Calculated properties

Compound & Space group & System & lab value & Method & Remark & Result \\
\hline
PbVZr & #139 & - & - & AM05 & - & calculated bandgap 0.00 eV \\
1T-TaS2 & P-3m1 & - & TaS2 (Fmm2): volume = 35.06 Å³/atom (diffraction) & rev-vdW-DF2 & - & cell volume per atom 19.2 Å^3/atom \\
Sn2PtS5Se & P3m1 & - & - & DFT (r2SCAN) & doubtful: it includes the strain energy of another functional's geometry & formation energy -0.46 eV/atom \\
Mg2GaPN4 & Pmn21 & +0.8% biaxial strain in the (001) plane & - & DFT (r2SCAN) & - & strain energy Es 1.573 meV per atom; average in-plane stress (tensile positive) 2.831 GPa \\
MgLa2SiO6 & I4/m & +2.4% biaxial strain in the (001) plane & - & r²SCAN+D3(BJ)-ATM & - & calculated bandgap 4.19 eV \\
In2GaAlSbAs3 & P1 & - & - & rev-vdW-DF2 & - & cell volume per atom 28.0 Å^3/atom \\
Cl6LiRb2Sb & #225 & cell parameters taken from Rb2LiAlCl6 & - & CAM-B3LYP & - & calculated minimum direct band gap 7.077 eV \\
Ag8In & #139 & - & - & DFT (PBEsol) & - & density of states within about 0.2 eV of the Fermi energy 0.271 states/eV per atom \\
BaGe2 & R-3m & - & BaGe2 (I41/amd): volume = 27.76 Å³/atom (diffraction) & DFT (PBEsol) & - & cell volume per atom 28.6 Å^3/atom \\
CoNi4Pt3 & #123 & - & - & DFT (r2SCAN) & - & transverse sound velocity vt of the polycrystalline aggregate 2.483 km/s; elastic-constant Debye temperature TD 356.7 K \\
Au2BaMgZn & #119 & - & - & DFT (r2SCAN) & - & 300 K lattice-scattering resistivity in the basal plane 15.65 μΩ cm; phonon-limited electrical resistivity ρc at 300 K 30.44 μΩ cm; electron-phonon coupling parameter 0.350; 300 K electron mean free path 9.562 nm \\
As2Ga3In2P3 & #160 & - & - & DFT (r2SCAN) & - & lattice parameter a 4.039 Å; unit cell dimension c 49.75 Å; mass per unit volume 4.831 g/cm^3; average nearest-neighbor distance 2.429 Å; shortest As nearest-neighbour distance 2.436 Å; longest As–X distance (X = first-shell neighbor) 2.637 Å \\
GaInSSe & #160 & - & - & MACE-MPA-0+D3(BJ) (machine-learned potential) & - & elastic stiffness coefficient c44 15.79 GPa; Poisson's ratio (Voigt–Reuss–Hill average) 0.254 \\
In2B5N6P & R3m & - & - & MS-B86bl & - & calculated bandgap 0.00 eV \\
AuO2Sc & #166 & under biaxial strain of +3% in the (0001) plane & - & hybrid DFT (HSE06) & - & calculated bandgap 3.12 eV \\
FeGe2 & P42/mnm & - & - & SevenNet-0 (machine-learned potential) & - & cell volume per atom 16.7 Å^3/atom \\